We ran r²SCAN+D3(BJ) on La2Y2O4TeSe (space group #38) and found that its volume is 19.7 Å³/atom.

When cadmium oxide (space group #194) is calculated with LDA, the density of states within about 0.4 eV of the Fermi energy is 0.255 states/eV per atom.

We ran PBEsol on TiMnRhGe (space group #216) (biaxially strained by +0.8% in the (001) plane) and found that its lowest q = 0 optical phonon frequency ν_opt (minus sign if imaginary) is 209.2 cm⁻¹.

When ZrTaIr2 (space group Pm) is calculated with LDA, the density of states within about 0.2 eV of the Fermi energy is 0.644 states/eV per atom and the average v_F is 3.846 10⁵ m/s.

When K3In2GaO6 (space group #12) is calculated with r2SCAN, the volume is 13.7 Å³/atom.

When TaVGa2 (space group #38) is calculated with MS-PBEl, the density of states within about 0.2 eV of the Fermi energy is 0.328 states/eV per atom and the average v_F is 3.609 10⁵ m/s.

We ran PBEsol on Ti4ZnSiC2 (space group P-6m2) and found that its lowest q = 0 optical phonon frequency ν_opt (minus sign if imaginary) is 95.91 cm⁻¹, its phonon resistivity ρ_ph perpendicular to c at room temperature is 18.09 μΩ·cm, its phonon-limited resistivity along the c axis at room temperature is 110.9 μΩ·cm, its λ_e-ph is 0.295 and its electron mean free path at room temperature is 7.631 nm.

We ran SCAN on BaRa2PbF8 (space group #123) and found that its CBM effective mass is 1.04 m_e.

When CsNaZnS2 (space group C2/c) is calculated with LDA (remark: doubtful: it includes the strain energy of another functional's geometry), the heat of formation is -1.13 eV/atom.

When Na2Li2CaP2 (space group R-3m) is calculated with HSE06, the theoretical bandgap energy is 1.89 eV.

Experimentally, GaP (F-43m) has a band gap of 2.26 eV (zinc blende, indirect). We ran HISS on zinc-blende GaP (space group F-43m) and found that its theoretical bandgap energy is 2.55 eV.

We ran LDA on hcp Ru (space group P63/mmc) and found that its density of states within about 0.2 eV of the Fermi energy is 0.766 states/eV per atom and its average v_F is 6.787 10⁵ m/s.

When BaNbP2O8 (space group #12) (+2.25% strain applied along the [100] axis) is calculated with LDA (remark: doubtful: a missing or small moment may come from starting with too little spin, or none), the density of states within about 0.4 eV of the Fermi energy is 0.531 states/eV per atom.

We ran PET-OMat-S (machine-learned potential) on Al2PSb (space group #156) (+3% strain applied along the [11-20] axis) and found that its Tr(κ_L)/3 at room temperature is 23.24 W m⁻¹ K⁻¹, its κ_ph(300 K) perpendicular to the c axis is 26.48 W m⁻¹ K⁻¹, its c-axis κ_lat at room temperature is 16.75 W m⁻¹ K⁻¹ and its mean phonon thermal conductivity κ_ph at room temperature, excluding phonon-isotope scattering is 23.63 W m⁻¹ K⁻¹.

Measurements on Ca3WO6 (P21/c) find a highest zone-centre phonon of 811 cm⁻¹ (powder, Raman). When tricalcium tungstate (space group #14) is calculated with PET-OMat-S (machine-learned potential) (remark: without LO-TO splitting), the highest optical phonon frequency at Γ is 770 cm⁻¹.

When scandium aluminate (space group #26) (fixed YAlO3 cell) is calculated with r2SCAN, the mean nearest-neighbour (NN) spacing is 1.897 Å and the mean distance d_avg of the 8 nearest atoms from the Sc site is 2.332 Å.

When InGaAlP3 (space group #156) (biaxially strained by +1% in the (0001) plane) is calculated with GFN1-xTB (tight binding), the strain energy is 1.862 meV/atom and the ⟨σ_∥⟩ (tension positive) is 1.286 GPa.

When Al2BPAs2 (space group #156) (biaxially strained by -1% in the (0001) plane) is calculated with MACE-MPA-0 (machine-learned potential), the volume is 19.2 Å³/atom.

As measured, BiTaO4 (P-1) has a band gap of 2.77 eV (powder, UV-visible diffuse reflectance). We ran HSE06 on bismuth tantalate (space group #141) and found that its theoretical bandgap energy is 4.04 eV.

When Y2SbO2 (space group #139) is calculated with r2SCAN, the C33 is 128.9 GPa, the C44 is 21.99 GPa, the Poisson's ratio (Voigt–Reuss–Hill average) is 0.297, the longitudinal acoustic velocity (polycrystalline average) is 4.806 km/s, the polycrystalline shear wave velocity is 2.582 km/s and the Θ_D (elastic) is 318.2 K.

We ran HSE06 on Ba2CuAuO4 (space group #123) (biaxially strained by -2% in the (100) plane) and found that its volume is 16.4 Å³/atom.

We ran HSE06 on Cd3In2GaP3Se3 (space group #8) and found that its theoretical bandgap energy is 1.39 eV.

When K2Bi2O5 (space group P1) is calculated with HSE06, the theoretical bandgap energy is 3.10 eV.

When Li4CuNBrCl (space group #44) is calculated with r2SCAN, the volume is 16.4 Å³/atom.